Computed values

RhAg₂Cu₂Al₅ intermetallic in Cm
functional: DFT (LDA)
calculated E_gap: 0.0 eV

MgAuSb in F-43m, +2% biaxial strain in the (001) plane, other dimensions held
functional: DFT-PBEsol
electronic DOS in a window of about ±0.2 eV centered on the Fermi energy: 0.194 states/eV per atom
avg. Fermi velocity vF: 7.142 10⁵ m/s
E(ε) − E(0): 9.042 meV/atom
average in-plane normal stress (+ tensile, − compressive): 3.051 GPa

Ir7RhNi2 in P3m1, +1.5% uniaxial strain along [0001]
functional: DFT-r2SCAN
remark: doubtful: the average over energy may be far from the value at the Fermi level itself, and can even change the other way
electronic DOS in a window of about ±0.2 eV centered on the Fermi energy: 1.367 states/eV per atom

α-PbO2-type GeO₂, (010)-plane biaxial strain: -1%
functional: DFT (LDA)
calculated minimum vertical band gap: 1.816 eV
measured: unstrained GeO2 (rutile, P42/mnm): band gap = 4.68 eV

rubidium zinc arsenide RbZn₄As₃ in P4/mmm, (001)-plane biaxial strain: +1%
functional: MACE-MPA-0 (machine-learned potential)
mean atomic volume: 24 Å3/atom
measured: unstrained RbZn4As3 (P4/mmm): volume = 22.52 Å³/atom (200 K, diffraction)

orthorhombic MnCoSi in Pnma
functional: MS1
electronic DOS in a window of about ±0.4 eV centered on the Fermi energy: 0.405 states/eV per atom
spin polarisation near the Fermi level: -36.40 %
largest local magnetic moment (spin contribution): 3.173 Bohr magnetons
measured: ordered moment = 2.6 μB (for Mn, 4.2 K, neutron diffraction)

Ru₅Pt₄ intermetallic in I4/mmm
functional: DFT-HSE06
electronic DOS in a window of about ±0.2 eV centered on the Fermi energy: 0.568 states/eV per atom

Zr₃Br₂Cl₄ in P3m1
functional: BEEF-vdW
calculated minimum vertical band gap: 1.293 eV